Compound & Space group & Method & Volume [Å³/atom] & measured \\
\hline
AuAgBr$_3$Cl & No. 9 & r2SCAN+rVV10 & 26 & - \\
Ta3Ni2AlC & Fd-3m & DFT (r2SCAN) & 13 & - \\
h-BN & - & r2SCAN+rVV10 & 9 & volume = 9.04 Å³/atom (diffraction) \\
CaNaP & No. 216 & r2SCAN+rVV10 & 25 & - \\
Pb$_2$BaF$_6$ & No. 164 & DFT-PBE & 21 & - \\
AuYLiGe$_2$ & No. 119 & DFT (r2SCAN) & 18 & - \\
BiLaO$_3$ & No. 11 & hybrid DFT (HSE06) & 17 & - \\
Hg$_3$O$_2$Cl$_2$ & No. 14 & r2SCAN+rVV10 & 19 & volume = 19.60 Å³/atom (diffraction) \\
CaCoO3 & Fdd2 & DFT (r2SCAN) & 12 & - \\
MgCuCsTe$_2$ & No. 119 & DFT-PBE & 32 & - \\
BeNaSb & No. 129 & HSEsol & 21 & BeNaSb (P63/mmc): volume = 23.10 Å³/atom (diffraction) \\
Cu$_2$Ni$_3$Ca & No. 191 & DFT (r2SCAN) & 14 & - \\
intermetallic Cs$_2$ZnSn$_4$ & #59 & DFT-PBE & 40 & - \\
BiLaO$_2$Cl$_2$ & No. 74 & r2SCANh & 19 & - \\
FeAlO$_5$P & No. 12 & DFT (r2SCAN) & 12 & - \\
Fe$_2$K$_2$Rb$_3$F$_9$ & No. 15 & r2SCAN+U & 17 & - \\
NbKO$_2$ & No. 8 & r2SCAN+rVV10 & 13 & - \\
SnNiMg & No. 62 & DFT (r2SCAN) & 18 & - \\
TiCsI$_3$ & No. 194 & r2SCAN+rVV10 & 39 & - \\
Ir$_2$LuB$_2$ & No. 70 & DFT (r2SCAN) & 14 & - \\
CuPd$_6$Tm & No. 225 & DFT (r2SCAN) & 16 & - \\
MnCaC & No. 131 & DFT (r2SCAN) & 17 & - \\
CuGdLaO$_4$ & No. 63 & DFT (r2SCAN) & 14 & - \\
TcHgCs$_2$Br$_6$ & No. 225 & DFT (r2SCAN) & 37 & - \\
OsV$_2$N & No. 194 & DFT (r2SCAN) & 11 & - \\
Be$_5$Ni$_2$ & No. 191 & DFT (r2SCAN) & 8 & - \\
SrBaB$_2$O$_5$ & No. 2 & DFT (r2SCAN) & 15 & - \\
CuLi$_5$Se$_3$ & No. 156 & r2SCANh & 17 & - \\
V$_3$MnO$_5$ & No. 2 & r2SCAN+U & 11 & - \\
Ta$_4$O$_7$Cl$_5$ & No. 47 & DFT (r2SCAN) & 30 & - \\
TlSbO3 & Fd-3m & r2SCAN+rVV10 & 15 & TlSbO3 (P6322): volume = 17.40 Å³/atom (diffraction) \\
GaTa$_2$Ti$_2$C$_3$ & No. 194 & DFT (r2SCAN) & 12 & - \\